Calculated properties

Q: What does r2SCAN give for YGa2 (P6/mmm, no. 191) (at 2 GPa)?
A: The volumetric strain is -2.361 %.

Q: What does PBEsol give for fluorite-type PtGa2 (Fm-3m, no. 225) ([110]–[001] shear strain: +2.25%)?
A: The average DOS within approximately ±0.2 eV of the Fermi level is 0.385 states/eV per atom, the average v_F is 10.41 10⁵ m/s, the direction-averaged ω_p is 8.260 eV, the bulk resistivity × MFP, directional mean is 8.107 10⁻¹⁶ Ω m², the E_strained − E_unstrained is 0.904 meV atom⁻¹ and the stress in shear is 0.720 GPa.

Experimentally, InP (F-43m) has a volume of 25.03 Å³/atom (diffraction).
Q: What does SCAN give for zinc-blende InP?
A: The volume per atom is 25.5 Å3/atom.

Q: What does PBEsol on HSE06 bands + SOC give for MgZnO2 (R3m) (+0.75% uniaxial strain along [11-20])?
A: The electron mobility averaged over all directions at 300 K is 204.5 cm²/(V s), the μ_e along the stress axis at 300 K is 212.7 cm²/(V s) and the mean transverse electron mobility (⊥ to the loading axis, 300 K) is 200.4 cm²/(V s).

Task: estimate the optB88-vdW result for ordered Ta0.5Nb0.5Mo (P2/m, no. 10).
Answer: volume per atom 16.9 Å3/atom

In experiments on Au (Fm-3m), the Debye temperature is 164 K (calorimetric, low temperature).
Task: estimate the LDA result for fcc Au.
Answer: Debye temperature from elastic constants 164.2 K

Task: estimate the PBEsol result for ordered Sr0.25Ca0.75F2 (Pm-3m, no. 221).
Answer: transverse sound velocity v_t of the polycrystalline aggregate 3.316 km/s and Debye temperature from elastic constants 457.6 K

Q: What does PBEsol give for LiGaSe2 (I-42d)?
A: The bulk modulus B_0 is 39 GPa.

In the lab, Pt2Si (I4/mmm) shows a resistivity of 35.2 μΩ cm (film, 295 K, four-point probe).
Q: What does PBEsol give for Pt2Si (I4/mmm, no. 139) (biaxially strained by -1% in the (001) plane)?
A: The resistivity ρ at 300 K is 4.0 uOhm cm.

As measured, RbBr (Fm-3m) has a volume of 40.65 Å³/atom (diffraction).
Q: What does revPBE+D3(BJ) give for rock-salt RbBr (Fm-3m, no. 225)?
A: The volume per atom is 42.7 Å3/atom.

When MgB2 (P6/mmm) is measured, a = 3.084, c = 3.526 Å (polycrystal, undoped Fe-sheathed tape, minor MgO, XRD). When unstrained MgB2 (P6/mmm) is measured, the density is 2.57 g/cm³.
Task: estimate the PBEsol result for AlB2-type MgB2 (P6/mmm, no. 191) (uniaxially strained by -1% along [11-20]).
Answer: length of lattice vector c 3.509 Å, mass density 2.700 g/cm^3, mean nearest-neighbour distance 1.999 Å, shortest B–X distance (X in the first shell) 1.758 Å, d_max from B to its first coordination shell 1.763 Å and average lateral strain 0.136 %

Task: estimate the PET-OMAD-S (machine-learned potential) result for CuAl3 (I4/mmm, no. 139).
Answer: Voigt–Reuss–Hill shear modulus 27.35 GPa, Hill Young's modulus E_H 74.47 GPa, single-crystal elastic constant C11 130.1 GPa, single-crystal elastic constant C12 77.71 GPa, single-crystal elastic constant C13 59.33 GPa and single-crystal elastic constant C33 151.7 GPa